First-principles data

With SevenNet-0 (machine-learned potential), we obtain for GaHfTaO6 in P42nm (at 7.5 GPa) an average volume per atom of 11.3 Å³ per atom.
With Stillinger-Weber (force field), we obtain for ZnCdSSe in Pmm2 (uniaxial [001] strain of +0.8%) an average volume per atom of 23.8 Å³ per atom.
Calculations on the copper chloride CuCl₂ in Pnnm (under biaxial strain of -2% in the (010) plane) with DFT-LDA (remark: doubtful) yield an average volume per atom of 19.2 Å³ per atom. Experimentally, unstrained CuCl2 (C2/m) has a volume of 21.92 Å³/atom (diffraction).
Calculations on the copper aluminum chromium sulfide CuAlCr₄S₈ in F4̄3m (at 4 GPa) with GGA-PBEsol yield a unit cell dimension a of 9.710 angstrom, a density ρ of 4.026 g/cc, a mean nearest-neighbour (NN) spacing of 2.263 angstrom, a shortest Al nearest-neighbour distance of 2.248 angstrom, a longest center-to-vertex distance in the Al coordination polyhedron of 2.248 angstrom and a volumetric strain of -3.542 %. Measurements on CuAlCr4S8 (cubic breathing pyrochlore (A-site ordered spinel), F-43m) at ambient pressure find a = 9.903 Å (25 K, powder XRD).
With PBE+D3(BJ), we obtain for Mo₂SSe₂Te in P3̄m1 a ΔEf of -0.62 eV atom⁻¹.
With GW (G0W0@PBE), we obtain for ordered LiBr₀.₇₅Cl₀.₂₅ in Pm3̄m (strained +2.25% in shear between [001] and [110]) a theoretical Eg (direct) of 7.358 eV.
With GFN1-xTB (tight binding), we obtain for Ge₃C in P3m1 (at 12 GPa) an average volume per atom of 16.6 Å³ per atom.
With CHGNet 0.3.0 (machine-learned potential), we obtain for ordered Zr₀.₅Ti₀.₅N in R3̄m an average volume per atom of 10.9 Å³ per atom.
With GGA-PBEsol, we obtain for Hf3SnO8 in Amm2 an average volume per atom of 11.1 Å³ per atom.
Calculations on Re2Al in I4/mmm with GGA-PBEsol yield a unit cell dimension a of 2.967 angstrom, a lattice constant c of 9.614 angstrom, a density ρ of 15.67 g/cc and a mean nearest-neighbour (NN) spacing of 2.626 angstrom. When Re2Al (I4/mmm) is measured, a = 2.98, c = 9.58 Å (powder).
With GGA-PBEsol, we obtain for 3C-SiC in F4̄3m an effective mass of electrons of 0.29 m_e. Measurements on SiC (F-43m) find an electron mass of 0.31 m_e (zincblende).
With GGA-PBEsol, we obtain for ordered Hf₀.₅Ti₀.₅Se₂ in Cmmm an electronic DOS in a window of about ±0.2 eV centered on the Fermi energy of 0.151 states/eV per atom.
Calculations on ordered AlP₀.₂As₀.₈ in I4̄m2 with GGA-PBEsol yield a theoretical VBM–CBM gap of 1.40 eV.
Calculations on the tungsten sulfide WS₂ in P6₃/mmc with PBE+D3(BJ) (remark: without LO-TO splitting) yield a highest optical phonon frequency at Γ of 440 cm⁻¹. Experiment gives it a highest zone-centre phonon of 438 cm⁻¹ (at 300 K, by infrared reflectance, on a pressed pellet).
With PET-OMat-S (machine-learned potential), we obtain for a sheet of Mo2S3Se (+0.75% uniaxial strain along a shortest lattice vector) a ΔE vs. the undeformed cell of 0.563 meV/atom and a σ2D (uniaxial, tensile positive) of 0.801 N/m.
With r²SCAN, we obtain for the tantalum niobium oxide TaNbO₅ in Pmm2 a directional harmonic mean hole mass ⟨1/mh*⟩⁻¹ of 1.992 m_e.
With WC, we obtain for LaY in R-3m an electronic DOS in a window of about ±0.2 eV centered on the Fermi energy of 1.291 states/eV per atom and a mean magnitude of the group velocity on the Fermi surface of 3.280 10⁵ m/s.
Calculations on CrSi2 in P6422 with revPBE yield a directional harmonic mean hole mass ⟨1/mh*⟩⁻¹ of 1.092 m_e. Experimentally, it has a hole mass of 5 m_e (C40, density-of-states, approximate).
Calculations on TiSiO4 in Cmmm with SevenNet-l3i5 (machine-learned potential) yield a min. optical phonon freq. at Γ (imag. as negative) of 143.3 cm⁻¹.
With AM05, we obtain for TaNb3AsP3 in Pmm2 (-0.75% uniaxial strain along [100]) (remark: doubtful) an electronic DOS in a window of about ±0.2 eV centered on the Fermi energy of 0.121 states/eV per atom.
With TPSS, we obtain for CoFe intermetallic in P2₁/m an electronic DOS in a window of about ±0.4 eV centered on the Fermi energy of 0.787 states/eV per atom, a spin polarisation near the Fermi level of -57.53 % and a highest spin magnetic moment among all atomic sites of 2.602 μ_B. As measured, CoFe (CuZn type, Pm-3m) has an ordered moment of 3 μB (for Fe, ordered state).
With GGA-PBE, we obtain for V4Ni4GaSi3 in P-43m (on the lattice of V4Ni4SnSi3) a net magnetization of 0.24 μB/atom.
Calculations on the barium scandium niobium oxide Ba₂ScNbO₆ in P4/mmm with GGA-PBE yield a theoretical VBM–CBM gap of 0.60 eV.
With GGA-PBEsol, we obtain for CeRbOSe in Pmm2 (under biaxial strain of +3.6% in the (001) plane) an electronic DOS in a window of about ±0.2 eV centered on the Fermi energy of 1.594 states/eV per atom, a mean magnitude of the group velocity on the Fermi surface of 0.415 10⁵ m/s, a spin polarisation near the Fermi level of 97.25 %, a highest spin magnetic moment among all atomic sites of 0.749 μ_B, a ΔE vs. the undeformed cell of 12.16 meV/atom and a mean in-plane stress (negative in compression) of 1.774 GPa.
With GGA-PBE, we obtain for an isolated sheet of indium selenide InSe (biaxial strain ε∥ = -1%) a conduction band minimum below the vacuum level of 4.43 eV.
With GGA-PBE, we obtain for HfSi₂O₆ in C222 an average volume per atom of 17.3 Å³ per atom.
With HSE, we obtain for Cd2ZnS2Se in P3m1 a theoretical Eg (direct) of 1.605 eV.
Calculations on ordered Zr₀.₇₅Ti₀.₂₅Si in Pm (uniaxial [010] strain of -1%) with DFT-LDA yield an electronic DOS in a window of about ±0.2 eV centered on the Fermi energy of 0.296 states/eV per atom.
Calculations on a sheet of MoSe2 (+2.4% uniaxial strain in its plane, at right angles to a shortest lattice vector) with DFT-LDA yield a conduction band minimum below the vacuum level of 3.91 eV.
With rev-vdW-DF2, we obtain for Sn8C7Ge in P3m1 (-0.8% biaxial strain in the (0001) plane) an average volume per atom of 17.4 Å³ per atom.
Calculations on ordered NiGe₀.₅Si₀.₅ in Pmn2₁ (uniaxial [100] strain of -2.4%) with GGA-PBE yield a longest center-to-vertex distance in the Ni coordination polyhedron of 2.936 angstrom and an average strain perpendicular to the loading direction of 1.102 %.
With PET-OMat-S (machine-learned potential), we obtain for the copper tin antimonide Cu₁₂Sn₃Sb in Pmm2 an average volume per atom of 14.6 Å³ per atom.